DFT results

At the DFT (r2SCAN) level, rhombohedral Al3PdHf2 (R-3m) shows a crystal density of 8.915 g/cm³, a mean NN distance of 2.732 angstrom, an a-axis lattice constant of 5.293 angstrom, a cell length c of 12.54 angstrom and an average nearest-neighbor distance at the 16-coordinate Hf site of 3.103 angstrom.
When Zn (hcp, P63/mmc) is measured, the density is 7.14 g/cm³ (293 K). At the DFT (r2SCAN) level, monoclinic zinc metal (C2/m) shows a crystal density of 7.506 g/cm³, a mean NN distance of 2.581 angstrom, an a-axis lattice constant of 5.161 angstrom, a length of lattice vector b of 2.635 angstrom, a cell length c of 6.800 angstrom and a β angle of the conventional unit cell of 110.2 degrees.
According to DFT (r2SCAN), tetragonal PdCu2V (I4/mmm) has a crystal density of 9.272 g/cm³, a mean NN distance of 2.591 angstrom, an a-axis lattice constant of 3.665 angstrom, a cell length c of 15.17 angstrom, a mean bond length at the Cu site for 12-fold coordination of 2.611 angstrom and a mean bond length at the Pd site for 12-fold coordination of 2.622 angstrom.
According to DFT (r2SCAN), rhombohedral Ga2ZnSc (R-3m) has a crystal density of 5.870 g/cm³, a mean NN distance of 2.600 angstrom, an a-axis lattice constant of 4.107 angstrom, a cell length c of 14.52 angstrom and an average nearest-neighbor distance at the 6-coordinate Zn site of 2.520 angstrom.
At the DFT (r2SCAN) level, cubic Zn2Pt6N (Fm-3m) shows a crystal density of 16.84 g/cm³, a mean NN distance of 2.234 angstrom, an a-axis lattice constant of 8.035 angstrom and a mean distance between the Pt site and its first-shell neighbors of 2.061 angstrom.
According to DFT (r2SCAN), tetragonal MoTi3Ge2 (P4/mmm) has a crystal density of 6.763 g/cm³, a mean NN distance of 2.715 angstrom, an a-axis lattice constant of 3.330 angstrom, a cell length c of 8.522 angstrom and an average nearest-neighbor distance at the 14-coordinate Ge site of 2.930 angstrom.
According to DFT (r2SCAN), tetragonal ZrSc2Zn2 (I4/mmm) has a crystal density of 5.242 g/cm³, a mean NN distance of 2.864 angstrom, an a-axis lattice constant of 3.150 angstrom, a cell length c of 19.92 angstrom and an average nearest-neighbor distance at the 12-coordinate Zn site of 2.911 angstrom.
According to DFT (r2SCAN), monoclinic Au3Pd5Pt4 (Cm) has a crystal density of 16.86 g/cm³, a mean NN distance of 2.776 angstrom, an a-axis lattice constant of 9.656 angstrom, a length of lattice vector b of 5.583 angstrom, a cell length c of 6.953 angstrom and a β angle of the conventional unit cell of 90.17 degrees.
According to DFT (PBEsol), Mo3Ag2Cu3 (Amm2) has a crystal density of 9.940 g/cm³, a mean NN distance of 2.596 angstrom, an a-axis lattice constant of 4.329 angstrom, a length of lattice vector b of 5.458 angstrom, a cell length c of 9.818 angstrom and an average nearest-neighbor distance at the 12-coordinate Ag site of 2.762 angstrom.
Experimentally, YCo2Si2 (I4/mmm) has a = 3.888, c = 9.734 Å (powder, X-ray diffraction). According to DFT (r2SCAN), YCo2Si2 (I4/mmm) has a crystal density of 6.050 g/cm³, a mean NN distance of 2.404 angstrom, an a-axis lattice constant of 3.852 angstrom, a cell length c of 9.729 angstrom and an average nearest-neighbor distance at the 16-coordinate Y site of 3.052 angstrom.
At the r2SCAN+D3(BJ) level, monoclinic Hf3TeS2H3Br3 (Cm) shows a crystal density of 7.012 g/cm³, a mean NN distance of 2.363 angstrom, an a-axis lattice constant of 6.159 angstrom, a length of lattice vector b of 10.67 angstrom, a cell length c of 7.270 angstrom and a β angle of the conventional unit cell of 105.9 degrees.
At the DFT (PBEsol) level, trigonal Zn2Pt2LaCa (P-3m1) shows a crystal density of 9.360 g/cm³, a mean NN distance of 2.727 angstrom, an a-axis lattice constant of 4.394 angstrom, a cell length c of 7.428 angstrom and an average nearest-neighbor distance at the 12-coordinate Ca site of 3.101 angstrom.
According to DFT (PBEsol), monoclinic Al5Pt (C2/m) has a crystal density of 5.958 g/cm³, a mean NN distance of 2.699 angstrom, an a-axis lattice constant of 14.12 angstrom, a length of lattice vector b of 2.904 angstrom, a cell length c of 4.757 angstrom and a β angle of the conventional unit cell of 109.4 degrees.
At the DFT (r2SCAN) level, hexagonal ZnGaZr6 (P-6m2) shows a crystal density of 6.870 g/cm³, a mean NN distance of 2.990 angstrom, an a-axis lattice constant of 6.149 angstrom, a cell length c of 5.038 angstrom and an average nearest-neighbor distance at the 12-coordinate Zn site of 3.063 angstrom.
At the r2SCAN+D3(BJ) level, trigonal NbTiSe4 (P-3m1) shows a crystal density of 5.790 g/cm³, a mean NN distance of 2.571 angstrom, an a-axis lattice constant of 3.510 angstrom, a cell length c of 12.28 angstrom and an average nearest-neighbor distance at the 6-coordinate Nb site of 2.602 angstrom.
At the DFT (r2SCAN) level, monoclinic SnSrLi2Te3Se (Cm) shows a crystal density of 4.590 g/cm³, a mean NN distance of 2.721 angstrom, an a-axis lattice constant of 8.864 angstrom, a length of lattice vector b of 10.65 angstrom, a cell length c of 6.771 angstrom and a β angle of the conventional unit cell of 129.5 degrees.